We ran r2SCAN on SmCuCd (P-62m) and found that its resistivity at 300 K (a) is 51 μΩ cm and its resistivity at 300 K (c) is 26 μΩ cm.
When 3R-CaSi2 is calculated with r2SCAN, the resistivity at 300 K (a) is 50 μΩ cm and the resistivity at 300 K (c) is 32 μΩ cm. In experiments on CaSi2 (R-3m), the resistivity is 33.2 μΩ cm (3-layer polytype, polycrystal, 273 K).
When Mn2CoIn intermetallic (Imm2) is calculated with PBEsol, the resistivity at 300 K (a) is 110 μΩ cm, the resistivity at 300 K (b) is 55 μΩ cm and the resistivity at 300 K (c) is 310 μΩ cm.
We ran r2SCAN on LaSn intermetallic (Cmcm) and found that its resistivity at 300 K (a) is 180 μΩ cm, its resistivity at 300 K (b) is 80 μΩ cm and its resistivity at 300 K (c) is 32 μΩ cm.
We ran PBEsol with spin–orbit coupling on the barium bismuth antimonide Ba2BiSb2 (Immm) and found that its resistivity at 300 K (a) is 150 μΩ cm, its resistivity at 300 K (b) is 48 μΩ cm and its resistivity at 300 K (c) is 730 μΩ cm.
We ran r2SCAN on SrPd2Ge2 (I4/mmm) and found that its resistivity at 300 K (a) is 35 μΩ cm and its resistivity at 300 K (c) is 26 μΩ cm.
When Ca4PtZn3 intermetallic (Pmm2) is calculated with r2SCAN, the resistivity at 300 K (a) is 33 μΩ cm, the resistivity at 300 K (b) is 18 μΩ cm and the resistivity at 300 K (c) is 54 μΩ cm.
We ran r2SCAN on LaRhIn intermetallic (P-62m) and found that its resistivity at 300 K (a) is 120 μΩ cm and its resistivity at 300 K (c) is 70 μΩ cm.
We ran r2SCAN on C36 NbZn2 and found that its resistivity at 300 K (a) is 36 μΩ cm and its resistivity at 300 K (c) is 37 μΩ cm.
When the iridium silicide Ir2Si (Pnma) is calculated with PBEsol with spin–orbit coupling, the resistivity at 300 K (a) is 58 μΩ cm, the resistivity at 300 K (b) is 56 μΩ cm and the resistivity at 300 K (c) is 99 μΩ cm.
We ran r2SCAN on the niobium cobalt silicide Nb4Co4Si7 (I4/mmm) and found that its resistivity at 300 K (a) is 77 μΩ cm and its resistivity at 300 K (c) is 49 μΩ cm.
When the nickel carbide Ni3C (R-3c) is calculated with r2SCAN, the resistivity at 300 K (a) is 33 μΩ cm and the resistivity at 300 K (c) is 22 μΩ cm.
We ran r2SCAN on kotulskite (PdTe) and found that its resistivity at 300 K (a) is 34 μΩ cm and its resistivity at 300 K (c) is 22 μΩ cm. In experiments on it, the resistivity is 61.7 μΩ cm (NiAs-type hexagonal, single crystal, 300 K, four-probe resistivity).
We ran PBEsol with spin–orbit coupling on HfAsS (Immm) and found that its resistivity at 300 K (a) is 35 μΩ cm, its resistivity at 300 K (b) is 220 μΩ cm and its resistivity at 300 K (c) is 250 μΩ cm.
We ran r2SCAN on the copper silicide Cu3Si (Pmmn) and found that its resistivity at 300 K (a) is 5.0 μΩ cm, its resistivity at 300 K (b) is 6.4 μΩ cm and its resistivity at 300 K (c) is 7.8 μΩ cm. In experiments on Cu3Si (phase not stated), the resistivity is 53 μΩ cm (film, 293 K).
We ran PBEsol with spin–orbit coupling on Pt2PdIn intermetallic (P4/mmm) and found that its resistivity at 300 K (a) is 23 μΩ cm and its resistivity at 300 K (c) is 26 μΩ cm.
When Ba4Nb3O10 (I4/mmm) is calculated with r2SCAN, the resistivity at 300 K (a) is 14 μΩ cm and the resistivity at 300 K (c) is 110 μΩ cm.
When TiP-type HfAs (P6_3/mmc) is calculated with PBEsol with spin–orbit coupling, the resistivity at 300 K (a) is 34 μΩ cm and the resistivity at 300 K (c) is 57 μΩ cm.
We ran r2SCAN on YZn3Si (I4mm) and found that its resistivity at 300 K (a) is 12 μΩ cm and its resistivity at 300 K (c) is 27 μΩ cm.
When Ni5Al3 intermetallic (Cmmm) is calculated with r2SCAN, the resistivity at 300 K (a) is 10 μΩ cm, the resistivity at 300 K (b) is 19 μΩ cm and the resistivity at 300 K (c) is 11 μΩ cm.
We ran r2SCAN on Sr5Al9 intermetallic (R-3m) and found that its resistivity at 300 K (a) is 30 μΩ cm and its resistivity at 300 K (c) is 180 μΩ cm.
We ran r2SCAN on Ti3CSe (Cmcm) and found that its resistivity at 300 K (a) is 53 μΩ cm, its resistivity at 300 K (b) is 97 μΩ cm and its resistivity at 300 K (c) is 52 μΩ cm.
When the zirconium antimonide Zr2Sb (I4/mmm) is calculated with PBEsol with spin–orbit coupling, the resistivity at 300 K (a) is 40 μΩ cm and the resistivity at 300 K (c) is 85 μΩ cm.
When MnFe5Al6 (Cmmm) is calculated with PBEsol, the resistivity at 300 K (a) is 50 μΩ cm, the resistivity at 300 K (b) is 54 μΩ cm and the resistivity at 300 K (c) is 32 μΩ cm.
We ran r2SCAN on Ti5Ru4Zn intermetallic (P4/mmm) and found that its resistivity at 300 K (a) is 13 μΩ cm and its resistivity at 300 K (c) is 33 μΩ cm.
We ran PBEsol with spin–orbit coupling on Zr2Ir (I4/mcm) and found that its resistivity at 300 K (a) is 190 μΩ cm and its resistivity at 300 K (c) is 160 μΩ cm.
When the calcium platinum zinc silicide Ca2Pt3ZnSi4 (P-4m2) is calculated with PBEsol with spin–orbit coupling, the resistivity at 300 K (a) is 21 μΩ cm and the resistivity at 300 K (c) is 49 μΩ cm.
We ran r2SCAN on the scandium palladium antimonide ScPd6Sb (P4/mmm) and found that its resistivity at 300 K (a) is 33 μΩ cm and its resistivity at 300 K (c) is 42 μΩ cm.
We ran r2SCAN on La3NiPd2Sn3 (P-62m) and found that its resistivity at 300 K (a) is 60 μΩ cm and its resistivity at 300 K (c) is 26 μΩ cm.
We ran r2SCAN on Hf2Ag (I4/mmm) and found that its resistivity at 300 K (a) is 18 μΩ cm and its resistivity at 300 K (c) is 19 μΩ cm.
When Al5Ge (Cmmm) is calculated with r2SCAN, the resistivity at 300 K (a) is 5.7 μΩ cm, the resistivity at 300 K (b) is 6.4 μΩ cm and the resistivity at 300 K (c) is 5.7 μΩ cm.
When Ca2Rh2Al (Immm) is calculated with r2SCAN, the resistivity at 300 K (a) is 8.3 μΩ cm, the resistivity at 300 K (b) is 14 μΩ cm and the resistivity at 300 K (c) is 22 μΩ cm.